MnNiPdO6 (P312)
functional: MS2
maximum site-projected spin moment: 2.673 Bohr magnetons

InTiAl₂Sb₄ (I4̄)
functional: HSE06
maximum site-projected spin moment: 1.000 Bohr magnetons

V₂SiO₅ (I4₁/amd)
functional: HSE06
maximum site-projected spin moment: 1.883 Bohr magnetons

Mn3V2O8 (P-1), on the lattice of Zn3V2O8
functional: MS0
maximum site-projected spin moment: 4.418 Bohr magnetons
lab value: unstrained Mn3V2O8 (Cmce): ordered moment 3.9 μB (for Mn, 3.04 K, neutron powder diffraction)

VPtS₃Se (P3m1)
functional: HSE06+D3(BJ)
maximum site-projected spin moment: 1.403 Bohr magnetons

MnTiF₆ (Fm3̄m)
functional: WC
maximum site-projected spin moment: 4.426 Bohr magnetons

Sr₆AlFeO₂ (Fm3̄m), -1.5% strain along the [111] axis, no transverse cell relaxation
functional: HSE06
remark: doubtful: the run may have ended in a false, metastable or unconverged electronic or spin state
maximum site-projected spin moment: 3.422 Bohr magnetons

Cs2V2Br5Cl (Amm2)
functional: PBEsol+SOC
remark: not the ground state
maximum site-projected spin moment: 2.612 Bohr magnetons
max. abs. orbital moment on a single atom: 0.009 Bohr magnetons